We ran PBE on SiGe5N8 (space group Pm) and found that its calculated largest eigenvalue gap in the neighborhood of the Fermi level is 2.639 eV and its calculated energy gap between occupied and unoccupied states is 2.639 eV.
We ran LDA on ordered Ga0.25Al0.75As (space group No. 160) and found that its a is 3.982 Å, its c-axis length is 38.99 Å, its crystallographic density Dx is 4.190 g/cm^3, its average nearest-neighbor distance ⟨dNN⟩ is 2.437 Å and its minimum interatomic distance is 2.432 Å.
We ran PBEsol on a (110) slab of MgZn2O3 (space group No. 36) (film thickness 9.7 Å) and found that its valence band maximum below the vacuum level is 5.75 eV.
When a (100) slab of β-gallia (film thickness 6.1 Å) is calculated with WC, the electron affinity is 5.14 eV. When it is measured, the electron affinity is 4 eV (single crystal, (100) face, photoemission spectroscopy).
When a (110) slab of Ni2Cu3 (space group No. 139) (film thickness 5.3 Å) is calculated with PBE, the magnetization M is 0.17 μ_B/atom.
When Ga2Sc2PN3 (space group No. 139) is calculated with MACE-MPA-0 (machine-learned potential), the mean atomic volume is 12.7 Å³ per atom.
We ran LDA on ordered Sn0.25Si0.75 (space group No. 12) and found that its Debye temperature (elastic) is 438.9 K.
We ran MACE-MPA-0 (machine-learned potential) on ordered AlAs0.5P0.5 (space group No. 156) and found that its mean atomic volume is 22.1 Å³ per atom.
When a free-standing 2D crystal of antimony(III) selenide (space group No. 62) (2 monolayers) is calculated with PBE+D3(BJ) (remark: doubtful), the electron band mass is 0.19 m0.
We ran PBE on GaAl3PSb2As (space group Pm) and found that its mean atomic volume is 26.0 Å³ per atom.
When Zr5Ge3 (space group No. 193) is calculated with PBE, the density of states within about 0.4 eV of the Fermi energy is 0.556 states/eV per atom.
We ran PBE on a (11-20) slab of ordered Cd0.5Zn0.5S0.5Se0.5 (space group No. 156) (film thickness 4.0 Å) and found that its electron affinity is 3.51 eV.